PtNiSi2 (Pmn21) by PBE => density of states within about 0.2 eV of the Fermi energy 0.291 states/eV per atom
WTiSTe3 (P3m1) by rev-vdW-DF2 => density of states within about 0.2 eV of the Fermi energy 0.432 states/eV per atom
Cr4GaAlC2 (P-6m2), -0.5% biaxial strain in the (0001) plane by rSCAN => density of states within about 0.2 eV of the Fermi energy 0.746 states/eV per atom
Co5 Fe1 Mn1 Pt1 (#47), -2% uniaxial strain along [010] by PBE => density of states within about 0.2 eV of the Fermi energy 1.192 states/eV per atom, spin polarization near E_F -44.40 %, maximum local spin moment 3.052 Bohr magnetons, strain energy E_s 3.740 meV per atom, applied uniaxial stress (σ > 0 for tension) -5.177 GPa
WReTe4 (P-6m2) by LDA => density of states within about 0.2 eV of the Fermi energy 0.573 states/eV per atom
PdNiGe (P63/mmc) by PBE => density of states within about 0.2 eV of the Fermi energy 0.560 states/eV per atom
NiAs-type titanium monoantimonide (#194), +1% uniaxial strain along [0001] by PBEsol => density of states within about 0.2 eV of the Fermi energy 0.926 states/eV per atom, avg. Fermi velocity v_F 2.516 10⁵ m/s, strain energy E_s 0.394 meV per atom, applied uniaxial stress (σ > 0 for tension) 0.681 GPa
Re1 S4 Sn1 (#10) by rSCAN (remark: doubtful: the average over energy may be far from the value at the Fermi level itself, and can even change the other way) => density of states within about 0.2 eV of the Fermi energy 0.625 states/eV per atom
Ge1 Si1 Ti1 (#43) by r2SCAN => density of states within about 0.2 eV of the Fermi energy 0.337 states/eV per atom
NbSi4C5 (P3m1) by PBE => density of states within about 0.2 eV of the Fermi energy 0.339 states/eV per atom
Hf1 Si4 Ta1 Ti2 (#47) by LAK => density of states within about 0.2 eV of the Fermi energy 0.514 states/eV per atom
B2 cobalt aluminide, at 3 GPa by PBEsol => density of states within about 0.2 eV of the Fermi energy 0.396 states/eV per atom, avg. Fermi velocity v_F 2.982 10⁵ m/s
Mo1 Ru1 (#187) by r2SCAN => density of states within about 0.2 eV of the Fermi energy 0.846 states/eV per atom, avg. Fermi velocity v_F 5.232 10⁵ m/s
Ir1 Mn6 Pd1 (#187), -0.8% uniaxial strain along [0001] by LDA (VWN) => density of states within about 0.2 eV of the Fermi energy 0.741 states/eV per atom
Ge1 Sn1 (#156), -2.4% uniaxial strain along [0001] by PBE+rVV10L => density of states within about 0.2 eV of the Fermi energy 0.109 states/eV per atom
L12 TiPd3, on the lattice of FePd3 by r2SCAN+rVV10 (remark: doubtful) => density of states within about 0.2 eV of the Fermi energy 0.286 states/eV per atom
B2 MgAg by PW91 => density of states within about 0.2 eV of the Fermi energy 0.294 states/eV per atom, avg. Fermi velocity v_F 12.81 10⁵ m/s, Voigt–Reuss–Hill shear modulus 27.38 GPa, Hill Young's modulus E_H 72.00 GPa, elastic tensor component C11 80.17 GPa, elastic tensor component C12 57.06 GPa [observed: C11 = 83.8 GPa (single crystal, 300 K, ultrasonic pulse-echo), C12 = 56 GPa (B2, single crystal, 298 K)]
fcc Ir (Fm-3m) by WC => density of states within about 0.2 eV of the Fermi energy 0.896 states/eV per atom, avg. Fermi velocity v_F 8.020 10⁵ m/s
N2 Sr1 Zn2 (#10), +1.6% uniaxial strain along [100], other dimensions held by PBEsol => density of states within about 0.2 eV of the Fermi energy 0.208 states/eV per atom, strain energy E_s 1.239 meV per atom, applied uniaxial stress (σ > 0 for tension) 2.052 GPa
beta-titanium tribromide by LDA (remark: doubtful) => density of states within about 0.2 eV of the Fermi energy 0.579 states/eV per atom, spin polarization near E_F 35.78 %
fluorite-type Al2Cu (#225) by PBEsol => density of states within about 0.2 eV of the Fermi energy 0.281 states/eV per atom, avg. Fermi velocity v_F 11.49 10⁵ m/s, ΔE (vs. C2/m phase) -108.8 meV per atom
S1 Se1 Ti1 (#164) by PBE+D3(BJ) => density of states within about 0.2 eV of the Fermi energy 0.277 states/eV per atom, Voigt–Reuss–Hill shear modulus 33.53 GPa, Hill Young's modulus E_H 80.48 GPa, elastic tensor component C11 131.5 GPa, elastic tensor component C12 26.24 GPa, elastic tensor component C13 14.59 GPa
Co1 Ir1 Ru1 Ta1 (#47) by LDA => density of states within about 0.2 eV of the Fermi energy 0.854 states/eV per atom, avg. Fermi velocity v_F 4.001 10⁵ m/s
HfZr4C2O3 (R-3m) by PBE => density of states within about 0.2 eV of the Fermi energy 0.406 states/eV per atom